Simulation summary

crystal  space group  system  method  remark  result  experiment
CaPt₂GaPb  P4/nmm  -0.8% biaxial strain in the (001) plane  DFT (LDA)  -  average DOS within approximately ±0.2 eV of the Fermi level 0.496 states/eV per atom  -
TiCoIrPt  P4₂22  -  r2SCAN+rVV10  -  magnetic moment per atom 0.46 Bohr magnetons per atom  -
Mg₂GaN  R-3m  -  hybrid DFT (HSE06)  without LO-TO splitting  highest Γ-point phonon frequency 533 cm⁻¹  -
Hf₂Sc₄CuAu  Pmmm  +1.5% shear strain between [010] and [001]  DFT (r2SCAN)  -  average DOS within approximately ±0.2 eV of the Fermi level 1.001 states/eV per atom; energy relative to the unstrained structure 0.708 meV per atom; stress in shear 0.765 GPa  -
PbGeS₂  P4/mmm  -  DFT-PBEsol  -  volume per atom 22.7 Å³/atom  -
Cr₃Si  Pm-3n  -  DFT-PBEsol  -  volume per atom 11.2 Å³/atom  volume 11.81 Å³/atom (diffraction)
SiBiTe₃  R-3  -  r2SCAN+D3(BJ)  -  volume per atom 33.5 Å³/atom  -
Pt₂BiN₃  P2₁  -  PET-MAD-S 1.6 (machine-learned potential)  -  volume per atom 15.6 Å³/atom  -
Ta₂W₃N₅  Amm2  -  PET-OMat-S (machine-learned potential)  -  formation energy -0.61 eV per atom  -
zircon-type LuVO₄  I4₁/amd  -1.5% biaxial strain in the (001) plane  DFT-PBEsol  -  m_e* 1.08 mₑ  -
Mn2C  P63/mmc  -  vdW-DF-C09  -  average DOS within approximately ±0.2 eV of the Fermi level 0.483 states/eV per atom  -
Mn₆FeInO₂  Fm-3m  -1.2% biaxial strain in the (001) plane  SevenNet-0 (machine-learned potential)  -  volume per atom 16.5 Å³/atom  -